When In2Ga5AlSe8 in P3m1 is calculated with r²SCAN+D3(BJ), the lattice constant a is 3.815 Å and the lattice constant c is 32.73 Å.
When Zr3Ni3Sb4 in I-43d is calculated with r2SCAN, the lattice constant a is 9.093 Å. Experiment gives Zr3Ni3Sb4 (I-43d) a = 9.066 Å (Guinier powder X-ray diffraction).
When the N_{O} defect (4-fold site) in scandia in C2/m (1-in-18 replacement) is calculated with r2SCAN, the lattice constant a is 11.85 Å, the lattice constant b is 3.157 Å, the lattice constant c is 6.786 Å, the mean distance from the doped site to its 4 nearest neighbours is 2.178 Å and the change in volume per atom is 0.653 %.
We ran r2SCAN on Sb substituting for Sn in SnSi5Ge6 in C2 (1 in 4) and found that its lattice constant a is 12.61 Å, its lattice constant b is 5.631 Å, its lattice constant c is 7.969 Å, its mean distance from the doped site to its 4 nearest neighbours is 2.646 Å and its change in volume per atom is 0.034 %.
When Si substituting for C in Y2CH2 in P-3m1 (1 in 6) is calculated with r2SCAN, the lattice constant a is 3.731 Å, the lattice constant c is 6.035 Å, the mean distance from the doped site to its 6 nearest neighbours is 2.733 Å and the change in volume per atom is 4.234 %.
We ran PBE+D3(BJ) on the Sb_{W} defect in WMoS2Se2 in P-6m2 (1-in-4 replacement) and found that its lattice constant a is 3.301 Å, its lattice constant c is 12.25 Å, its mean distance from the doped site to its 6 nearest neighbours is 2.561 Å and its change in volume per atom is 4.067 %.
When the Ga_{Si} defect in titanium orthosilicate in P321 (1-in-6 replacement) is calculated with PBEsol, the lattice constant a is 5.398 Å, the lattice constant c is 9.293 Å, the mean distance from the doped site to its 4 nearest neighbours is 1.813 Å and the change in volume per atom is 4.184 %.
When the P_{Se} defect in Sn3SeTe2 in P-3m1 (-0.75% biaxial strain in the (0001) plane (cubic {111}), 1 in 4 substituted) is calculated with PBEsol, the lattice constant a is 4.341 Å, the lattice constant c is 10.62 Å, the mean distance from the doped site to its 6 nearest neighbours is 2.858 Å and the change in volume per atom is -1.172 %.
We ran PBEsol on the Bi_{Mg} defect in MgCdTe2 in P3m1 (1-in-9 replacement) and found that its lattice constant a is 4.596 Å, its lattice constant c is 7.542 Å, its mean distance from the doped site to its 4 nearest neighbours is 3.055 Å and its change in volume per atom is 1.962 %.
We ran PBE on the Bi_{Cd} defect in Mg2CdZnO4 in R3m (1-in-4 replacement) and found that its lattice constant a is 3.123 Å, its lattice constant c is 31.37 Å, its mean distance from the doped site to its 6 nearest neighbours is 2.426 Å and its change in volume per atom is 2.860 %.
When the C_{As} defect (site 2 of 4) in Ge3As4 in P31c (1-in-16 replacement) is calculated with PBEsol, the lattice constant a is 10.25 Å, the lattice constant c is 7.335 Å, the mean distance from the doped site to its 3 nearest neighbours is 1.924 Å and the change in volume per atom is -1.872 %.
When Fe2CoNi in I-4m2 is calculated with PBE, the lattice constant a is 3.521 Å, the lattice constant c is 7.381 Å, the density is 8.323 g/cm³, the mean distance to the nearest neighbour is 2.490 Å and the shortest distance between two atoms is 2.490 Å.
When hexagonal gallium(III) phosphide is calculated with PBE, the lattice constant a is 3.881 Å and the lattice constant c is 6.396 Å. Experiment gives GaP (P63mc) a = 3.839, c = 6.34 Å (nanostructure, powder X-ray diffraction).
When InGa3S4 in P3m1 is calculated with PBE+D3(BJ), the lattice constant a is 3.655 Å and the lattice constant c is 15.60 Å.
When the Mg_{Ti} defect (site 2 of 3) in ZrTi3Si4 in Pm (1-in-12 replacement) is calculated with PBE, the lattice constant a is 5.120 Å, the lattice constant b is 3.686 Å, the lattice constant c is 6.721 Å, the mean distance from the doped site to its 7 nearest neighbours is 2.704 Å and the change in volume per atom is 1.070 %.
When beta-potassium bismuth sulfide is calculated with r2SCAN, the lattice constant a is 4.128 Å, the lattice constant c is 22.19 Å, the density is 4.750 g/cm³, the mean distance to the nearest neighbour is 2.939 Å and the mean distance from K to its 6 nearest neighbours is 3.194 Å. In the lab, it shows a = 4.12, c = 22.09 Å (single crystal, single-crystal X-ray diffraction).
When PtNiGe2 in Pmn2_1 is calculated with PBEsol, the lattice constant a is 3.597 Å, the lattice constant b is 5.511 Å, the lattice constant c is 5.960 Å, the density is 11.22 g/cm³, the mean distance to the nearest neighbour is 2.418 Å and the shortest distance between two atoms is 2.409 Å.
When the B_{Ge} defect (site 2 of 2) in germania in Cmmm (doped with 25% boron and biaxially strained by +0.75% in the (110) plane) is calculated with PBE, the lattice constant a is 6.497 Å, the lattice constant b is 6.396 Å, the lattice constant c is 2.929 Å and the mean distance from the doped site to its 6 nearest neighbours is 2.017 Å.
We ran PBEsol on Si substituting for In in InAl3O6 in R3 (1 in 4) and found that its lattice constant a is 4.937 Å, its lattice constant c is 13.27 Å, its mean distance from the doped site to its 6 nearest neighbours is 1.870 Å and its change in volume per atom is -1.503 %.
When SnSSe in P3m1 is calculated with PBE+D3(BJ), the lattice constant a is 3.758 Å and the lattice constant c is 29.40 Å.
When As substituting for Se (site 2 of 6) in Ta2Se3Te in P3m1 (1 in 18) is calculated with PBE+D3(BJ), the lattice constant a is 3.488 Å, the lattice constant c is 24.95 Å, the mean distance from the doped site to its 3 nearest neighbours is 2.572 Å and the change in volume per atom is -0.270 %.
We ran r2SCAN on a two-dimensional crystal of ZrSn2S6 and found that its lattice constant a is 3.672 Å, its lattice constant b is 19.21 Å and its height between the outermost atoms is 2.942 Å.
When CaZn2Sb2 in P-3m1 is calculated with PBEsol, the lattice constant a is 4.418 Å, the lattice constant c is 7.341 Å, the density is 5.545 g/cm³, the mean distance to the nearest neighbour is 2.775 Å and the shortest distance between two atoms is 2.676 Å. In experiments on CaZn2Sb2 (P-3m1), a = 4.434, c = 7.449 Å (trigonal CaAl2Si2 type, 173 K, single crystal x-ray diffraction).
When the Zn_{Mg} defect (site 3 of 3) in LiMg7 in P-6m2 ((0001)-oriented, in-plane biaxial strain of +0.5%, 1 of 21 sites doped) is calculated with PBEsol, the lattice constant a is 6.373 Å, the lattice constant c is 4.991 Å, the mean distance from the doped site to its 12 nearest neighbours is 3.098 Å and the change in volume per atom is -1.199 %.